As measured, Sr (Fm-3m) has a shear modulus of 6.03 GPa (α (A1), 298 K), a Young's modulus of 15.7 GPa, a C11 of 14.7 GPa (single crystal, 298 K), a C12 of 12.04 GPa (from measured phonon spectra), a C44 of 9.9 GPa (from measured phonon spectra) and a Poisson's ratio of 0.28 (α (A1), 298 K). At the DFT-PBEsol level, fcc strontium shows a Voigt–Reuss–Hill shear modulus of 6.45 GPa, a Hill-averaged Young's modulus of 16.53 GPa, a C11 of 15.71 GPa, a C12 of 11.01 GPa, a C44 of 12.33 GPa and a Poisson's ratio from the Hill-averaged bulk and shear moduli of 0.281. According to PET-OMat-S (machine-learned potential), Ti2HfCN2 (I4/mmm) has a Voigt–Reuss–Hill shear modulus of 167.1 GPa, a Hill-averaged Young's modulus of 410.7 GPa, a C11 of 457.9 GPa, a C12 of 150.2 GPa, a C13 of 121.8 GPa and a C33 of 575.9 GPa. According to PET-OMAD-S (machine-learned potential), Al3PSb2 (Imm2) has a Voigt–Reuss–Hill shear modulus of 31.29 GPa, a Hill-averaged Young's modulus of 79.84 GPa, a Poisson's ratio from the Hill-averaged bulk and shear moduli of 0.276, an estimated Vickers hardness (empirical correlation) of 4.725 GPa, a polycrystalline P-wave velocity of 5.150 km s⁻¹ and a v_t (polycrystal) of 2.866 km s⁻¹. According to DFT-PBEsol, BaAuSb (P63/mmc) has a Voigt–Reuss–Hill shear modulus of 29.75 GPa, a Hill-averaged Young's modulus of 74.94 GPa, a C11 of 120.7 GPa, a C12 of 49.83 GPa, a C13 of 25.49 GPa and a C33 of 61.22 GPa. At the DFT-PBEsol level, K4H3Cl (Pm-3m) shows a Voigt–Reuss–Hill shear modulus of 10.79 GPa, a Hill-averaged Young's modulus of 26.66 GPa, a largest normal-mode wavenumber at the simulation cell's Brillouin-zone center of 542.4 cm⁻¹, an alloy formation enthalpy from the Fm-3m parent compounds KCl and KH of 32.08 meV/atom, a Poisson's ratio from the Hill-averaged bulk and shear moduli of 0.236 and a polycrystalline P-wave velocity of 4.413 km s⁻¹. According to DFT-PBEsol, CsKI2 (P4/mmm) has a Voigt–Reuss–Hill shear modulus of 4.92 GPa, a Hill-averaged Young's modulus of 12.82 GPa, a largest normal-mode wavenumber at the simulation cell's Brillouin-zone center of 83.21 cm⁻¹, an alloy formation enthalpy from the Fm-3m parent compounds KI and CsI of 26.59 meV/atom, a Poisson's ratio from the Hill-averaged bulk and shear moduli of 0.301 and a polycrystalline P-wave velocity of 2.226 km s⁻¹. According to PET-OMAD-S (machine-learned potential), Li2CuSb (P63/mmc) has a Voigt–Reuss–Hill shear modulus of 29.42 GPa, a Hill-averaged Young's modulus of 72.43 GPa, a C11 of 126.3 GPa, a C12 of 43.78 GPa, a C13 of 4.84 GPa and a C33 of 72.94 GPa. According to DFT-PBEsol, Ge5Sn (I-4m2) has a Voigt–Reuss–Hill shear modulus of 38.69 GPa, a Hill-averaged Young's modulus of 95.86 GPa, a C11 of 115.3 GPa, a C12 of 26.53 GPa, a C13 of 41.71 GPa and a C33 of 100.2 GPa. According to PET-OMAD-S (machine-learned potential), HfAlB4 (Pmmm) has a Voigt–Reuss–Hill shear modulus of 142.7 GPa, a Hill-averaged Young's modulus of 351.3 GPa, a largest normal-mode wavenumber at the simulation cell's Brillouin-zone center of 949.9 cm⁻¹, an alloy formation enthalpy from the P6/mmm parent compounds HfB2 and AlB2 of 41.89 meV/atom, a Poisson's ratio from the Hill-averaged bulk and shear moduli of 0.231 and a polycrystalline P-wave velocity of 7.370 km s⁻¹. At the PET-MAD-S 1.6+D3(BJ) (machine-learned potential) level, Mg3STe2 (I-4m2) shows a Voigt–Reuss–Hill shear modulus of 16.15 GPa, a Hill-averaged Young's modulus of 43.02 GPa, a C11 of 69.95 GPa, a C12 of 22.99 GPa, a C13 of 36.02 GPa and a C33 of 53.69 GPa. At the PET-OMAD-S (machine-learned potential) level, InAlSb2 (P-4m2) shows a Voigt–Reuss–Hill shear modulus of 24.06 GPa, a Hill-averaged Young's modulus of 61.53 GPa, a C11 of 84.74 GPa, a C12 of 18.78 GPa, a C13 of 35.88 GPa and a C33 of 66.95 GPa. According to DFT-PBEsol, CdZnS2 (P-4m2) ((001) biaxial strain, ε = +2.4%) has a Voigt–Reuss–Hill shear modulus of 24.03 GPa, a Hill-averaged Young's modulus of 64.22 GPa, a C11 of 104.8 GPa, a C12 of 36.74 GPa and a C13 of 56.90 GPa.